Simulation summary

[r²SCAN+rVV10] Nb2O4(SeO3) (Cc), no spin: average volume per atom = 12.5 Å3/atom
[r²SCAN+rVV10] tetragonal LaMnSbTe(101) surface (P4/nmm, #129): vacuum work function = 4.41 eV
[r²SCAN] hexagonal CFe4 (P6_122, #178): total magnetic moment per atom = 1.96 μ_B/atom
[r²SCAN+U] monoclinic MgO2V (C2/m, #12): computed minimum direct energy gap = 2.19 eV
[r²SCAN] orthorhombic CoSnY (Pnma, #62): E_f = -0.50 eV/atom
[r²SCAN] cubic Fe3GaIr4 (Im-3m, #229): bulk modulus B = 257 GPa
[r²SCAN] HoTi3Sn (P-3): average volume per atom = 24.3 Å3/atom
[HSE] orthorhombic Ni2O4Pt (Cmmm, #65): computed minimum direct energy gap = 3.91 eV, mass per unit volume = 8.21 g cm⁻³, energy above the convex hull of competing phases = 12 meV per atom
[r²SCAN] Fe4In2O9 (P-3c1), (01-13) surface: surface formation energy = 1.27 J m-2
[r²SCAN+DMFT at 600 K with a fixed double counting] rhombohedral C6N12Na3PbTi2 (R3, #146), double counting: fixed, bands: r2scan, kelvin: 600: magnetic-ion share of the DMFT DOS at the gap edge where that share is smaller (0 if gapless or if a wide band sets the gap) = 0.00 %
[r²SCAN+U] MnPdF4 (R-3), (01-12) surface: surface formation energy = 0.72 J m-2
[derived from r²SCAN+rVV10 and from the RPA on formation and cohesion (on r²SCAN's orbitals)] trigonal LiS4ScZn2 (P3m1, #156): −ΔHf per unit volume (RPA) = 13.03 kJ/cm³
[r²SCAN+U] monoclinic BCoO5Ru (P2_1/c, #14): E_f = -1.60 eV/atom
[r²SCAN] CuZr2MoN4 (P21/m): E_f = -1.09 eV/atom
[r²SCAN] cubic potassium chlorate (KClO3) (P-43m, #215): mass per unit volume = 1.89 g cm⁻³, energy above the convex hull of competing phases = 147 meV per atom, cohesive energy = 2.90 eV/atom [observed: KClO3 (monoclinic, P21/m): density 2.32 g/cm³ (specific gravity)]
[r²SCAN] monoclinic Si3Sr3Y2 (C2/c, #15) (remark: the magnetic order is undecided): total magnetic moment per atom = 0.01 μ_B/atom
[r²SCAN+rVV10] monoclinic As2IrMgSe6 (C2/m, #12): average volume per atom = 23.6 Å3/atom
[r²SCAN+rVV10] monoclinic silica (SiO2) (C2/m, #12): total magnetic moment per atom = 0.00 μ_B/atom
[r²SCAN] orthorhombic zinc aluminum selenide (ZnAl2Se4) (Cmcm, #63): average volume per atom = 20.0 Å3/atom [observed: ZnAl2Se4 (I-4): volume 23.58 Å³/atom (diffraction)]
[r²SCAN] Ga3N2 (P-3m1): total magnetic moment per atom = 0.00 μ_B/atom
[r²SCAN+U] Ni2TiSiO6 (P6322): computed minimum direct energy gap = 3.15 eV
[PET-MAD, harmonic, on a structure that the potential relaxed and DFT didn't] BaSr3Pt5 (Pbcm): lowest Γ-point optical phonon frequency from a machine-learned potential (negative if imaginary) = 12 cm⁻¹, maximum phonon frequency at Γ from a machine-learned interatomic potential (no NAC) = 183 cm⁻¹, lowest vibrational wavenumber among modes that double the unit cell (machine-learned force field, negative when imaginary) = 6 cm⁻¹, most negative phonon frequency (MLIP, 0 if no imaginary modes) = 0 cm⁻¹, upper limit of the phonon spectrum predicted by an ML potential = 183 cm⁻¹, ⟨ωph⟩ (ML potential) = 94 cm⁻¹
[HSE] Fe2SiO4 (I-42d): E_f = -2.15 eV/atom [observed: Fe2SiO4 (Pnma): formation enthalpy -1466.3 kJ/mol, or -2.1711 eV/atom (298 K)]
[HSE] rhombohedral N2S2SrZr2 (R-3m, #166): computed minimum direct energy gap = 2.86 eV, computed band gap with SOC = 2.37 eV